First-principles data

Formula	Symmetry	Method	Volume per atom [Å^3/atom]	experiment
Fr3TlAs2	Ibam	r2SCAN+rVV10	42.5	-
copper oxide (Cu3O4)	Ibam, orthorhombic	DFT-r2SCAN	10.7	-
silver tantalum telluride (Ag3TaTe4)	P-43m, cubic	r2SCAN+rVV10	32.0	-
Ca2SnGe	P21/m	DFT-r2SCAN	27.5	-
lanthanum copper scandium telluride (La2CuScTe5)	Cmc21, orthorhombic	r2SCAN+rVV10	29.0	-
Sc3Se3S	I4132, cubic	DFT-r2SCAN	22.0	-
lead yttrium bismuth oxide (Pb4Y3BiO14)	R-3m, rhombohedral	DFT-r2SCAN	14.0	-
TiPdAl intermetallic	P63/mmc, hexagonal	DFT-r2SCAN	15.3	-
YMnNi2	R-3m	DFT-r2SCAN	16.7	-
Rb4Ag2SbAs	Amm2	r2SCAN+rVV10	34.5	-
sodium calcium iodide (Na6CaI8)	Fm-3m, cubic	r2SCAN+rVV10	34.7	-
ordered YSb0.8P0.2	I4/mmm, tetragonal	r2SCAN+rVV10	28.2	-
Ba2(CN2)Cl2	C2/m	r2SCAN+rVV10	24.4	-
thallium plutonium tin iodide (TlPuSn2I8)	P2/m, monoclinic	r2SCAN+U	45.2	-
HoAg2In	Fm-3m	DFT-r2SCAN	20.6	volume = 20.47 Å³/atom (diffraction)
FePt2Zn intermetallic	Pmmm, orthorhombic	DFT-r2SCAN	14.1	-